First-principles data

WC gives TaNbC [P2/m] (remark: doubtful: it includes the strain energy of another functional's geometry) an energy relative to the Pm order of 1.517 meV/atom.

MACE-MPA-0 (machine-learned potential) gives CuSe [Fm-3m] an energy relative to the P63/mmc structure of 70.71 meV/atom.

Measurements on Mn2Sb (P4/nmm) find a volume of 18.17 Å³/atom (diffraction). PBEsol predicts that Mn2Sb [P4/nmm] (without spin polarization) has a volume of 14 Å³/atom.

PBEsol gives Pb2ZrSnO6 [I4mm] a hole mass (harmonic mean over directions) of 0.658 m_e.

LDA predicts that Sc8AlInN10 [P2/m] (remark: doubtful: the gap is so narrow that the bands may be inverted) has a hole mass (harmonic mean over directions) of 0.700 m_e.

As measured, AlGaO3 (alloy, R-3c) has a band gap of 6.45 eV (film, XPS energy-loss onset). GW (G₀W₀@PBE) predicts that AlGaO3 [R3c] has a computed band gap of 6.2 eV.

PBEsol0 predicts that InN2Sc [P4/mmm] has a computed smallest direct gap of 2.405 eV.

PBEsol gives Ir2Pd3 [Immm] (+1.2% shear strain between [001] and [100]) a density of states within about 0.2 eV of the Fermi level of 1.337 states/eV per atom, an energy relative to the unstrained cell of 0.524 meV/atom and a shear stress of 0.978 GPa.

PBEsol gives PdPtSi [Amm2] a computed band gap of 0.0 eV.

In the lab, GaN (P63mc) shows a band gap of 3.44 eV (hexagonal, 298 K). GW (G₀W₀@PBEsol) gives wurtzite GaN a computed smallest direct gap of 2.848 eV.

PBEsol gives AlAu2Cu [I-4m2] a lowest optical phonon at the zone centre (negative if imaginary) of 83.72 cm⁻¹.

Experimentally, Cd0.5Zn0.5S0.5Se0.5 (wurtzite, P63mc) has a band gap of 2.45 eV (film, 300 K, optical transmission). PBE gives CdZnSSe [Cm] a computed band gap of 1.0 eV.

PBE predicts that GeSi [Cm] (biaxial ε_∥ = +1.6%, (010) plane) has an energy relative to the unstrained cell of 5.943 meV/atom and a mean in-plane stress, positive in tension of 2.646 GPa.

SevenNet-0 (machine-learned potential) predicts that Pb2HfTiO6 [Fm-3m] (+2.4% uniaxial strain along [110], other dimensions held) has an energy relative to the unstrained cell of 5.112 meV/atom and a uniaxial stress, positive in tension of 4.925 GPa.

TPSS gives HfN2Nb [P3m1] a density of states within about 0.2 eV of the Fermi level of 0.666 states/eV per atom and a mean Fermi velocity of 2.827 10⁵ m/s.

PBE+U gives As2Mg2O9V [I4cm] a lattice constant a of 9.241 Å and a lattice constant c of 9.681 Å.

HSEsol predicts that Sr3O2Se [P-3m1] has a computed band gap of 2.5 eV.

r2SCAN+rVV10 predicts that a sheet of GeSe has an electron affinity of 3.3 eV.

PBEsol predicts that BaCd2P2 [P-3m1] (+1% (11-20) biaxial strain, out-of-plane dimension fixed) has a mean electron effective mass of 0.07 m_e.

PBE gives CdTe2Zn [R3m] (biaxial ε_∥ = -1%, (0001) plane) a computed band gap of 0.6 eV.

PBEsol predicts that Ag3Ni3Sn2 [Pm] has a volume of 15 Å³/atom.

PBEsol predicts that CoNiSi2 [Pmn2_1] has a formation energy of -0.6 eV/atom.

SevenNet-l3i5+D3(BJ) (machine-learned potential) gives Ba2O6SnZr [P4/mmm] a volume of 15 Å³/atom.

r2SCAN predicts that AlGa6InN8 [Pm] (biaxial ε_∥ = -1%, (010) plane) has a volume of 12 Å³/atom.

PBEsol predicts that Au3Cu3Sn2 [P-6m2] (biaxial ε_∥ = -0.8%, (10-10) plane) has a lattice constant c of 4.208 Å, a density of 12.72 g/cm³, a mean distance to the nearest neighbour of 2.718 Å, a longest distance from Au to its first shell of neighbours of 3.230 Å and a strain normal to the (10-10) plane of 1.562 %.

PBE gives a sheet of GeBi2Te4 a computed band gap of 1.0 eV.

rev-vdW-DF2 gives a sheet of TlI (+1.5% biaxial strain in its plane) a computed band gap of 2.7 eV.

rev-vdW-DF2 predicts that Al2Ga3N3As2 [R3m] has a density of 4.776 g/cm³, a mean distance to the nearest neighbour of 2.030 Å, a lattice constant a of 3.087 Å, a lattice constant c of 57.50 Å and a mean distance from the Al site to its first shell of neighbours of 1.893 Å.

PBE+D3(BJ) predicts that WMo3S8 [P-6m2] (+0.75% uniaxial strain along [11-20]) has a mean transverse strain of -0.136 %.

PBE gives CaI3K [P4/mbm] (remark: without LO-TO splitting) a highest zone-center phonon frequency of 170 cm-1.

r2SCAN gives Ba3Bi2O6 [I4/mmm] a volume of 19 Å³/atom.

Measurements on BiLi3 (Fm-3m) find a formation enthalpy of -55.5 kcal/mol, or -0.602 eV/atom (298 K). PBE+D3(BJ) gives cubic BiLi3 [Fm-3m] a formation energy of -0.6 eV/atom.